Computed values

Task: estimate the PET-OMAD-S (machine-learned potential) result for SnSi7Ge2 (Cm, No. 8).
Answer: formation energy per atom 0.05 eV atom⁻¹

Task: estimate the r2SCAN result for SrFeN (P4/nmm).
Answer: calculated bandgap energy 0.00 eV

Task: estimate the LDA result for B20 ruthenium monosilicide (under uniaxial strain of +3% in the [001] direction) (remark: doubtful: the gap is so narrow that the bands may be crossed or inverted).
Answer: calculated bandgap energy 0.06 eV
Experimentally, unstrained RuSi (P213) has a band gap of 0.31 eV (activated resistivity).

Task: estimate the PBEsol result for LaRh2Pd4 (I4/mmm, No. 139).
Answer: room-temperature resistivity 17.3 μΩ-cm

Task: estimate the vdW-DF2 result for MgHgSn2As3P (P1, No. 1) (remark: without LO-TO splitting).
Answer: top zone-centre optical mode 309 cm⁻¹

Q: What does HSE06 give for Au2Al2Se3Te (C2) (at 2 GPa)?
A: The calculated bandgap energy is 2.03 eV.

Q: What does r2SCAN+SOC give for CaNiSi3 (I4mm, No. 107)?
A: The cell volume per atom is 15.9 Å3/atom.

Task: estimate the r2SCAN result for Ba3HfZrTiO9 (P3m1, No. 156) (+2% biaxial strain in (0001), no Poisson relaxation).
Answer: softest optical mode frequency at q = 0 (negative if unstable) 23.30 cm⁻¹

Task: estimate the HSE06 result for alpha-tellurium(IV) oxide (-2% isotropic strain within the (110) plane).
Answer: calculated bandgap energy 4.04 eV
Experiment gives unstrained TeO2 (P43212) a band gap of 3.69 eV (powder, 295 K, diffuse reflectance).

Q: What does r2SCAN give for Co4Rh (I4/m, No. 87) (+2% biaxial strain in (001), no Poisson relaxation) (remark: without LO-TO splitting)?
A: The top zone-centre optical mode is 224 cm⁻¹.

Task: estimate the mBJ result for CsZnAs (C2/m, No. 12).
Answer: electron band mass 0.31 m0

Task: estimate the DD-RSH-CAM result for LiCd2AlS4 (I-42m, No. 121).
Answer: calculated bandgap energy 4.10 eV

Task: estimate the HSE06 result for Sc2VPO8 (I-4m2, No. 119) (remark: doubtful: it includes the strain energy of another functional's geometry).
Answer: energy relative to the composition-weighted average of ScVO4 and ScPO4 in their I41/amd forms 7.400 meV/atom

Task: estimate the HSE06 result for CrNi5 (P-62m, No. 189).
Answer: mean density of states in a window of roughly ±0.2 eV centred on E_F 0.420 states/eV per atom, spin polarization near E_F -39.85 % and largest local spin magnetic moment μ_spin 3.427 μ_B

Task: estimate the r2SCAN result for HfCuNiAl (F-43m).
Answer: formation energy per atom -0.51 eV atom⁻¹

Q: What does HSE06 give for rutile SnO2 (P42/mnm) (-2.4% biaxial strain in the (100) plane)?
A: The c is 3.112 Å, the density ρ is 7.071 g/cm^3, the mean nearest-neighbor separation is 2.038 Å, the minimum distance from Sn to its nearest neighbors is 2.038 Å, the distance from Sn to its farthest first-shell neighbor is 2.061 Å and the lattice strain Δd/d_0 of the (100) planes is 3.055 %.
When unstrained SnO2 (P42/mnm) is measured, the density is 6.95 g/cm³ (298 K). When unstrained SnO2 (rutile type, P42/mnm) is measured, a = 4.72, c = 3.16 Å.

Task: estimate the SevenNet-0 (machine-learned potential) result for LaPtAs (I41md, No. 109) (-1.5% isotropic strain within the (110) plane).
Answer: E_strain 3.780 meV/atom and average in-plane normal stress (+ tensile, − compressive) -1.752 GPa

Task: estimate the BEEF-vdW result for PdAg2Sn4 (R-3m, No. 166).
Answer: formation energy per atom -0.07 eV atom⁻¹

Q: What does BLYP give for Pt4AgTi4Cu (Pmm2, No. 25)?
A: The mean density of states in a window of roughly ±0.4 eV centred on E_F is 0.946 states/eV per atom.

Task: estimate the MS-PBEl result for Zr3RhIn3Ge2 (P-62m) (remark: doubtful: it includes the strain energy of another functional's geometry).
Answer: formation energy per atom -0.50 eV atom⁻¹

Task: estimate the PET-OMat-S (machine-learned potential) result for Ta5Cr (C2/m, No. 12) (under uniaxial strain of +1% in the [001] direction).
Answer: cell volume per atom 17.3 Å3/atom

Task: estimate the HSE12s+SOC result for Ta4Pt3 (P6/mmm, No. 191) (at the lattice parameters of Ta4Co3) (remark: doubtful).
Answer: mean density of states in a window of roughly ±0.2 eV centred on E_F 0.342 states/eV per atom

Task: estimate the LDA result for Ca3Sc2O6 (I4/mmm, No. 139).
Answer: calculated bandgap energy 2.80 eV

Q: What does PET-MAD-S 1.6 (machine-learned potential) give for Cu2InGaO4 (P-6m2)?
A: The VRH shear modulus G is 47.29 GPa, the Young's modulus (Voigt–Reuss–Hill average) is 128.4 GPa, the elastic stiffness coefficient c11 is 197.0 GPa, the elastic stiffness coefficient c12 is 92.81 GPa, the elastic stiffness coefficient c13 is 108.4 GPa and the elastic stiffness coefficient c33 is 417.5 GPa.

Q: What does mBEEF give for LaAlS2 (Pmn21)?
A: The cell volume per atom is 22.0 Å3/atom.

Q: What does PBEsol give for SrNiSO6 (P312, No. 149)?
A: The elastic stiffness coefficient c13 is 67.81 GPa, the elastic stiffness coefficient c33 is 171.7 GPa, the elastic stiffness coefficient c44 is 50.27 GPa, the Hill-averaged Poisson ratio is 0.288, the v_L (polycrystal) is 6.901 km/s and the transverse wave speed c_T in a polycrystalline solid is 3.765 km/s.

Q: What does PBEsol+D3(BJ) give for Cs2NaAlBr6 (Fm-3m, No. 225) (remark: doubtful)?
A: The harmonic mean of the directional hole effective masses is 1.232 m0.

Q: What does HSE06 give for HfThI8 (I-4m2)?
A: The calculated bandgap energy is 2.36 eV.

Task: estimate the PBEsol result for Ag3VS2Te2 (Cmm2, No. 35).
Answer: softest optical mode frequency at q = 0 (negative if unstable) 37.73 cm⁻¹

Q: What does HSE06 give for SrNi3Si2 (P6/mmm)?
A: The calculated bandgap energy is 0.00 eV.

Task: estimate the SevenNet-0 (machine-learned potential) result for TiPdNiAu (I-4m2) (remark: without LO-TO splitting).
Answer: top zone-centre optical mode 190 cm⁻¹

Task: estimate the r2SCAN result for CsYTe2 (R3m).
Answer: harmonic mean of the directional hole effective masses 0.441 m0